With PET-OMat-S (machine-learned potential), we obtain for In5AlP6 in Immm a ΔEf of 0.20 eV/atom.
With PET-MAD-S 1.6 (machine-learned potential), we obtain for Cs5Cl4I in P4/mmm a ΔEf of -2.09 eV/atom.
With DFT-PBE, we obtain for a sheet of HfZrVSe6 a ΔEf of -1.08 eV/atom.
With SevenNet-l3i5 (machine-learned potential), we obtain for BiAlO3 in R3 a ΔEf of -1.92 eV/atom.
Calculations on Ga2AlP3 in Cm with DFT-PBEsol yield a ΔEf of -0.46 eV/atom.
Calculations on Rb4HCl3 in P4/mmm with PBEsol+D3 yield a ΔEf of -1.79 eV/atom.
Calculations on AlB3N4 in Imm2 with r2SCAN+D3(BJ) yield a ΔEf of -0.95 eV/atom.
With PW91, we obtain for Ba2ZrPbO6 in P4/mmm (remark: doubtful: it includes the strain energy of another functional's geometry) a ΔEf of -2.67 eV/atom.
Calculations on B1 HgTe with DFT-r2SCAN (remark: doubtful: it includes the strain energy of another functional's geometry) yield a ΔEf of -0.04 eV/atom. In experiments on HgTe (F-43m), the formation enthalpy is -0.176 eV/atom (298 K).
Calculations on CaSi2 in I4/mmm with DFT-PBEsol yield a ΔEf of -0.25 eV/atom. In the lab, CaSi2 (R-3m) shows a formation enthalpy of -151.04 kJ/mol.
Calculations on SrAl2ZrO6 in Imm2 with DFT (LDA) (remark: doubtful: it includes the strain energy of another functional's geometry) yield a ΔEf of -3.59 eV/atom.
With DFT-PBEsol, we obtain for AgIn in R-3m a ΔEf of 0.01 eV/atom.
With DFT-PBEsol, we obtain for TaNiAl2 in I4/mmm a ΔEf of -0.06 eV/atom.
With PET-OMat-S (machine-learned potential), we obtain for VNiSi in F-43m a ΔEf of -0.36 eV/atom.
Calculations on YAlN2 in P4/mmm with PET-MAD-S 1.6 (machine-learned potential) yield a ΔEf of -1.24 eV/atom.
Calculations on Ag2NiV3O8 in R-3m with PBE+U yield a ΔEf of -1.77 eV/atom.
With DFT-PBEsol, we obtain for Fe2Pt3Ni3 in P4mm a ΔEf of -0.12 eV/atom.
Calculations on La2Zn17 in R-3m with MS2 (remark: doubtful: it includes the strain energy of another functional's geometry) yield a ΔEf of -0.27 eV/atom. Measurements on La2Zn17 (R-3m) find a formation enthalpy of -473.2 kJ/mol, or -0.2581 eV/atom (powder, 298 K, solution calorimetry in liquid tin).
With PET-OMat-S (machine-learned potential), we obtain for RuCoIr in I4mm a ΔEf of 0.07 eV/atom.
Calculations on Eu6AgIn in P-6m2 with DFT-r2SCAN yield a ΔEf of -0.24 eV/atom.
Calculations on Ta2O5 in Cmmm with DFT-PBE yield a ΔEf of -2.81 eV/atom. Experimentally, Ta2O5 (phase not stated) has a formation enthalpy of -2100 kJ/mol, or -3.1 eV/atom (298 K).
With DFT-PBEsol, we obtain for Au3Cu5O4 in C2 (remark: doubtful) a ΔEf of -0.20 eV/atom.
Calculations on Al4AsPN2 in P-42m with PET-OMAD-S (machine-learned potential) yield a ΔEf of -0.68 eV/atom.
Calculations on Pb2SnSeTe2 in P-3m1 with PET-OMat-S (machine-learned potential) yield a ΔEf of -0.42 eV/atom.
Calculations on PtTe in R-3m with SCAN (remark: doubtful: it includes the strain energy of another functional's geometry) yield a ΔEf of -0.51 eV/atom.
Calculations on SnSeClI in Cm with DFT-r2SCAN (remark: doubtful: it includes the strain energy of another functional's geometry) yield a ΔEf of -0.35 eV/atom.
Calculations on HfZrS3O in Imma (ordered Imm2 structure with 36% unlike-atom pairs) with DFT-r2SCAN (remark: doubtful: it includes the strain energy of another functional's geometry) yield a ΔEf of -2.14 eV/atom.
Calculations on ordered AuCl0.5Br0.5 in P3m1 with DFT-PBEsol yield a ΔEf of 0.11 eV/atom.
Calculations on Fe2OSe in Cmmm with DFT-PBEsol yield a ΔEf of -0.49 eV/atom.
Calculations on Cd3FeCoO6 in R-3c with PBE+U yield a ΔEf of -1.34 eV/atom.
Calculations on HfMoCSi in R3m with DFT (LDA) (remark: doubtful: it includes the strain energy of another functional's geometry) yield a ΔEf of -0.45 eV/atom.
Calculations on MnFePtCo in Pmmm with DFT-PBEsol (remark: doubtful: it includes the strain energy of another functional's geometry) yield a ΔEf of -0.04 eV/atom.